DFT results

YHfNi (P4/nmm, no. 129) by PBEsol → K$_0$ 93 GPa
Rh$_2$In$_3$ (P-3m1, no. 164) by HISS → K$_0$ 137 GPa
TiTaMo$_2$ (Fm-3m, no. 225) by PBEsol → K$_0$ 215 GPa
calcium dichloride (Fm-3m, no. 225) by PBEsol → K$_0$ 44 GPa
OsPd$_5$ (Cmmm, no. 65) by HSE06 → K$_0$ 210 GPa
CaMgTe$_2$ (R-3m, no. 166) by r2SCAN → K$_0$ 45 GPa
MoP (P63/mmc) by PET-OMAD-S (machine-learned potential) → K$_0$ 214 GPa; vs observed: MoP (WC-type hexagonal, P-6m2): bulk modulus 213 GPa (powder, 300 K, high-pressure synchrotron XRD)
RbAg$_2$Cl$_3$ (Immm, no. 71) by SevenNet-l3i5 (machine-learned potential) → K$_0$ 24 GPa
MgGa$_2$TeSe$_3$ (P1, no. 1) by r2SCAN → K$_0$ 36 GPa
Hf2PSe2 (R-3m) by rVV10 → K$_0$ 51 GPa
Na$_4$BaSb$_2$ (R-3m, no. 166) by PBEsol → K$_0$ 24 GPa
ZrPdSi (P-62m, no. 189) by PBEsol → K$_0$ 175 GPa
BaAu3Si (Pm-3m) by PBEsol → K$_0$ 75 GPa
Li$_6$OTe$_2$ (P-3m1, no. 164) by PBEsol+D4 → K$_0$ 37 GPa
PbGa$_2$Te$_4$ (Cccm, no. 66) by PBEsol → K$_0$ 31 GPa
Ti5Pd (P4/mmm) by PBEsol → K$_0$ 130 GPa
ZrIn2Si (I4/mmm) by PET-OMat-S (machine-learned potential) → K$_0$ 76 GPa
TiNbAlN (P-6m2) by PET-MAD-S 1.6 (machine-learned potential) → K$_0$ 154 GPa
Ca$_6$HfSe$_8$ (Fm-3m, no. 225) by PBEsol → K$_0$ 46 GPa
Pd$_{10}$CdIn (C2/m, no. 12) by PBEsol (remark: doubtful: it relaxed to a cell whose proportions differ from the given one's by over 8%) → K$_0$ 182 GPa
Nb2VMo (Fm-3m) by MACE-MPA-0 (machine-learned potential) → K$_0$ 191 GPa
Sn$_2$PbSiO$_8$ (Imm2, no. 44) by PBEsol → K$_0$ 187 GPa
Cd$_2$HgSTe$_2$ (Cm, no. 8) by Stillinger-Weber (force field) → K$_0$ 47 GPa
Cd$_2$Al (Cmmm, no. 65) by PET-OMAD-S (machine-learned potential) → K$_0$ 61 GPa
LiScC (F-43m, no. 216) by PBEsol → K$_0$ 112 GPa
Ga2TeS (P63mc) by LDA → K$_0$ 32 GPa
Hf$_2$InN$_2$ (P2/m, no. 10) by r2SCAN+D3(BJ) → K$_0$ 88 GPa
Cd$_2$CoSn (P6$_3$/mmc, no. 194) by r2SCAN → K$_0$ 94 GPa
HfZr$_2$VN$_4$ (P3m1, no. 156) by PET-OMat-S (machine-learned potential) → K$_0$ 245 GPa
LiYTe$_2$ (I4$_1$/amd, no. 141) by PBEsol → K$_0$ 41 GPa
Sr3Si5 (P-62m) by PET-OMAD-S (machine-learned potential) → K$_0$ 46 GPa
VNbMoP$_3$ (R3, no. 146) by PBEsol → K$_0$ 206 GPa